In2Te3 (indium sesquitelluride) in No. 1, zinc on the indium site (Zn_In) (4-fold site), on 1 of 14 sublattice sites
functional: r2SCAN+D3(BJ)
remark: doubtful
substitution energy: 0.6 eV

IrMo5V6 in No. 71, neutral iridium-on-molybdenum antisite defect (Ir_Mo) (site 2 of 3), supercell size: 24 atoms, reference: pure elements
functional: r²SCAN
formation energy: -1.2 eV

BiZr2As in No. 194, lead on the bismuth site (Pb_Bi), on 1 of 8 sublattice sites
functional: r²SCAN
lattice constant a: 3.958 Å
lattice constant c: 13.63 Å
mean distance from the doped site to its 6 nearest neighbours: 3.019 Å
change in volume per atom: -0.105 %

PtCuSb in No. 216, (1 1 0) face, film 10.7 angstroms in thickness
functional: HSE06
density of states within about 0.2 eV of the Fermi level: 0.396 states/eV per atom

sillimanite (Al2SiO5), carbon on the oxygen site (C_O) (next to 1 Al and 1 Si), on 1 of 20 sublattice sites
functional: PBEsol+SOC
net spin moment of the cell: 2 μB
largest spin moment on one atom: 0.788 μB
largest orbital moment on one atom, in size: 0.000 μB

CoLa2CaO6 in No. 148, neutral vacancy on the lanthanum sublattice (V_La), calculated in a cell of 30 atoms
functional: r2SCAN+rVV10
remark: doubtful: the run may have ended in a false, metastable or unconverged electronic or spin state
density of states within about 0.4 eV of the Fermi level: 0.311 states/eV per atom
spin polarisation near the Fermi level: -98.31 %
largest spin moment on one atom: 1.450 μB

AlCu5Ni6 in No. 71, (0 0 1) face, film 16.0 angstroms in thickness
functional: EAM (force field)
surface energy: 1.7 J/m²

HgZn3Se4 in P3m1
functional: optB88-vdW
remark: doubtful: the gap is so narrow that the bands may be inverted
electron effective mass: 0.05 electron masses

Ag2Au8Cr in No. 2
functional: rMS-RPBEl
remark: not the ground state
magnetic moment: 0.4 μB per atom

FePt5 in P4/mmm, (101) surface, 8.0 Å film
functional: TM
density of states within about 0.2 eV of the Fermi level: 1.213 states/eV per atom
spin polarisation near the Fermi level: 0.96 %
largest spin moment on one atom: 3.156 μB

Pd4RuTi3 in No. 123, (1 1 0) face, film 9.0 angstroms in thickness
functional: HSE06
calculated band gap: 0.0 eV

In2PdZr in No. 123, cadmium on the indium site (Cd_In), on 1 of 16 sublattice sites
functional: r²SCAN
density of states within about 0.4 eV of the Fermi level: 0.439 states/eV per atom

Ga2In5As7 in No. 1, tellurium on the arsenic site (Te_As) (site 7 of 7), on 1 of 14 sublattice sites
functional: LDA
remark: doubtful: it includes the strain energy of another functional's geometry
substitution energy: 0.4 eV

hexagonal LaH3O3, neutral oxygen interstitial (O_i), supercell size: 28 atoms, reference: pure elements
functional: HSE06
formation energy: 0.8 eV

Sb6STe8, sheet
functional: r²SCAN
remark: doubtful
electron affinity: 4.4 eV

Pb3O4 (trilead tetraoxide) in No. 55, vanadium on the lead site (site 1 of 2), on 1 of 12 sublattice sites
functional: PBEsol+DMFT
largest lasting moment of a d shell in the paramagnet: 0.096 μB
largest instantaneous moment of a d shell: 1.489 μB

SnTa2O6 in No. 15, chromium on the tantalum site (Cr_Ta), on 1 of 8 sublattice sites
functional: HSE06
remark: doubtful: differences from other cells or methods may come from unequal k-meshes, smearings or other settings
largest spin moment on one atom: 1.733 μB

Ti6Hf2C5 in No. 8, neutral titanium-on-hafnium antisite defect (Ti_Hf) (4-fold site), supercell size: 26 atoms, reference: pure elements
functional: r2SCAN+SOC
remark: doubtful: it includes the strain energy of another functional's geometry
formation energy: -0.1 eV

ZnMg2As2 in No. 156, gold on the magnesium site (Au_Mg) (6-fold site), on 1 of 12 sublattice sites
functional: r²SCAN
lattice constant a: 4.145 Å
lattice constant c: 6.814 Å
mean distance from the doped site to its 6 nearest neighbours: 2.643 Å
change in volume per atom: 1.600 %

Pb8Te in I4/mmm
functional: GGA-PBEsol
remark: without LO-TO splitting
highest zone-center phonon: 75 cm⁻¹

Au3RbSi in No. 146, arsenic on the silicon site (As_Si), on 1 of 7 sublattice sites
functional: GGA-PBEsol
substitution energy: 0.3 eV

Zn3AuCa, (100) slab, thickness of about 8 Å, with substitution of the outermost Au by Ag
functional: GGA-PBEsol
density of states within about 0.2 eV of the Fermi level: 0.455 states/eV per atom

ZrTiO4 (zirconium titanate) in No. 113, (1 0 0) face, film 11.8 angstroms in thickness
functional: HSE06
calculated band gap: 4.3 eV
expt.: bulk ZrTiO4 (alloy, Pbcn): band gap 3.65 eV (diffuse reflectance at room temperature)

MgB in No. 166, (11-20) face, film 9.4 angstroms in thickness
functional: HSE06
work function: 4.0 eV